Calculated properties

RbMgAs (P4/nmm, tetragonal), on the lattice of RbMgSb by DFT-PBEsol -> theoretical minimum direct band gap 0.639 eV
Ti$_{4}$N$_{2}$O$_{5}$ (I4cm, tetragonal) by DFT (r2SCAN) -> theoretical minimum direct band gap 1.776 eV
C$_{4}$H$_{10}$O (P1, triclinic) by r2SCAN+D3(BJ) -> theoretical minimum direct band gap 6.480 eV
α-BaZrP$_{2}$O$_{8}$ by hybrid DFT (HSE06) -> theoretical minimum direct band gap 6.264 eV
Ag$_{3}$TlZrS$_{4}$ (P-43m, cubic), +1% biaxial strain in the (001) plane by DFT (LDA) -> theoretical minimum direct band gap 2.248 eV
Sn$_{3}$Mg$_{2}$Se$_{2}$Te$_{3}$ (Immm, orthorhombic) by hybrid DFT (HSE06) -> theoretical minimum direct band gap 0.743 eV
Sr$_{2}$Zr$_{3}$O$_{8}$ (C2/m, monoclinic), at 4 GPa by hybrid DFT (HSE06) -> theoretical minimum direct band gap 5.790 eV, hole eff. mass (directional harmonic avg.) 2.032 m_e
Mg$_{8}$TiSi$_{3}$O$_{16}$ (Pm, monoclinic) by revTPSS -> theoretical minimum direct band gap 4.770 eV
C6H18N8O6S2 (P-1) by DD-PBE0 -> theoretical minimum direct band gap 5.949 eV
RbZnAs (P6$_{3}$/mmc, hexagonal) by DFT (r2SCAN) -> theoretical minimum direct band gap 0.706 eV
MgSc$_{2}$S$_{4}$ (magnesium scandium sulfide) (R-3m, rhombohedral) by HSE06+D3(BJ) -> theoretical minimum direct band gap 3.281 eV, hole eff. mass (directional harmonic avg.) 1.376 m_e [observed: MgSc2S4 (Fd-3m): band gap = 3.0 eV (powder, 300 K, optical)]
C9H7N5 (P-1) by evGW0@PBEsol -> theoretical minimum direct band gap 6.507 eV
C$_{20}$Cl$_{14}$N$_{4}$ (P-1, triclinic), at 3 GPa by HSE06+D3 -> theoretical minimum direct band gap 2.033 eV, hole eff. mass (directional harmonic avg.) 3.219 m_e
YScO$_{3}$ (yttrium orthoscandate) (Pnma, orthorhombic), -1% uniaxial strain along [001] by hybrid DFT (HSE06) -> theoretical minimum direct band gap 6.378 eV, median photon energy of the optical transitions 10.30 eV
ScWN3 (R3c), on the lattice of YWN3 by DFT-PBEsol -> theoretical minimum direct band gap 1.404 eV
In$_{3}$Ga$_{3}$P$_{2}$As$_{4}$ (P3m1, trigonal), +2.4% biaxial strain in the (11-20) plane, other dimensions held by hybrid DFT (HSE06) -> theoretical minimum direct band gap 0.438 eV